Simulation summary

tetragonal lead zinc selenide Pb3ZnSe4 (I-42m) by r2SCAN+rVV10+SOC → theoretical E_gap 0.56 eV
orthorhombic copper germanate (Pmma), under biaxial strain of +0.5% in the (001) plane by MACE-MPA-0+D3(BJ) (machine-learned potential) (remark: not the ground state) → volume 12.1 Å3/atom; vs lab value: unstrained CuGeO3 (Pmma): volume 11.95 Å³/atom (diffraction)
LaTa2Ru3 (P4/mmm) by OFR2 → volume 17.6 Å3/atom
hexagonal AlC2GeMo4 (P-6m2) by HSE06 → near-Fermi-level density of states (DOS, window half-width ≈ 0.2 eV) 0.414 states/eV per atom
Cs2Rb2TeHI (Imm2) by rev-vdW-DF2 → volume 44.0 Å3/atom
Sr2SH2 (I4/mmm) by LDA (VWN) (remark: doubtful) → directionally averaged hole effective mass (harmonic mean) 1.254 m_0
orthorhombic Ir5Pt intermetallic (Cmmm), under biaxial strain of +1% in the (001) plane by PBEsol → volume 14.4 Å3/atom
tetragonal potassium cadmium tin oxide K2CdSnO4 (I-4) by r2SCAN → mass density 4.301 g/cc, mean nearest-neighbour distance 2.179 angstrom, lattice parameter a 6.068 angstrom, lattice constant c 7.830 angstrom, ⟨d_NN⟩ (Sn site, 4-fold coordination) 1.965 angstrom
Mo6CuAl (Pm-3) by LDA (remark: doubtful) → near-Fermi-level density of states (DOS, window half-width ≈ 0.2 eV) 0.613 states/eV per atom
trigonal CN4Ru2W3 (P3m1) by WC → near-Fermi-level density of states (DOS, window half-width ≈ 0.2 eV) 0.582 states/eV per atom, spin polarization near the Fermi level 4.16 %, maximum site-projected spin moment 0.240 Bohr magnetons
VRuSi (I4mm) by optB88-vdW → volume 13.1 Å3/atom
rhombohedral strontium platinum hydride SrPtH2 (R-3m) by PET-MAD-S 1.6 (machine-learned potential) → C44 24.32 GPa, Poisson's ratio (Voigt–Reuss–Hill average) 0.260, longitudinal wave velocity of the polycrystalline aggregate 3.428 km/s, aggregate shear-wave velocity V_S 1.953 km/s, Debye characteristic temperature from elastic data 255.1 K
orthorhombic Ti2NbAl2 intermetallic (Amm2) by MS-PBEl → near-Fermi-level density of states (DOS, window half-width ≈ 0.2 eV) 0.820 states/eV per atom
K2TiNbO6 (Fm-3m) by PBEsol (remark: doubtful: two programs disagree under PBEsol) → lowest zone-centre optic mode frequency (negative when imaginary) -82.83 1/cm
trigonal Se4Te2Zr3 (P3m1) by optB88-vdW → volume 27.5 Å3/atom
monoclinic sodium strontium iodide Na2SrI4 (C2/m) by PBEsol → heat of formation -1.60 eV/atom
trigonal CN2O2Y2 (P-3m1), +4.5% shear, axes [11-20] and [1-100] by SCAN+rVV10 → energy difference ΔE with respect to the unstrained lattice 4.632 meV atom⁻¹, σ_shear 2.223 GPa
tetragonal potassium calcium arsenide KCaAs (P4/nmm) by BLYP → volume 34.8 Å3/atom
ZrNb3N4 (I4/mmm) by PBEsol+DMFT → largest long-lived d-shell local moment in the paramagnetic state 0.121 Bohr magnetons, instantaneous d-shell moment (maximum over sites) 1.601 Bohr magnetons, quasiparticle mass renormalisation 1.114
MgAlGaSnAs4 (I-4) by PBEsol → volume 25.0 Å3/atom
orthorhombic Al2Ga3P3Sb2 (Imm2), under biaxial strain of -1% in the (001) plane by PET-OMat-S (machine-learned potential) (remark: without LO-TO splitting) → ω_max(Γ) 408 1/cm
SiO2 (Ama2) by mBJ → theoretical minimum direct band gap 9.146 eV; vs lab value: SiO2 (P42/mnm): optical gap 8.75 eV (single crystal, 290 K, optical absorption threshold)
monoclinic Al3GaP3Sb (Cm) by GFN1-xTB (tight binding) → Debye characteristic temperature from elastic data 361.7 K
hexagonal niobium gold gallium carbide Nb4AuGaC2 (P-6m2) by PBEsol → heat of formation -0.56 eV/atom
monoclinic GeIn2Te4 (C2/m) by MACE-MPA-0 (machine-learned potential) → K_0 31 GPa
monoclinic As3ClI2Sr6 (C2/m) by r2SCAN → directionally averaged hole effective mass (harmonic mean) 0.729 m_0, max. Γ phonon freq. (computed cell) 171.2 1/cm, ΔE_mix vs. R-3m Sr2AsCl and R-3m Sr2AsI 14.36 meV atom⁻¹
Ta2V3Cr (R-3m) by PET-OMat-S (machine-learned potential) → volume 14.8 Å3/atom
hexagonal titanium ruthenium arsenide TiRuAs (P-62m) by HSE06 (remark: without LO-TO splitting) → ω_max(Γ) 306 1/cm
rhombohedral Pd5Sn intermetallic (R32) by optB88-vdW → near-Fermi-level density of states (DOS, window half-width ≈ 0.2 eV) 0.669 states/eV per atom
10H-silicon carbide (P3m1), under uniaxial strain of -1% in the [0001] direction by PBE0-1/3 → theoretical E_gap 4.20 eV; vs lab value: unstrained SiC (4H polytype, P63mc): band gap 3.26 eV
monoclinic ZrNb3Pd4Ga4 intermetallic (Cm) by PET-OMat-S (machine-learned potential) → volume 16.3 Å3/atom
AlB2-type HfB2 (P6/mmm), +3% uniaxial strain along [11-20], other dimensions held by r2SCAN → mean nearest-neighbour distance 2.041 angstrom, shortest B nearest-neighbour distance 1.805 angstrom, d_max from B to its first coordination shell 1.854 angstrom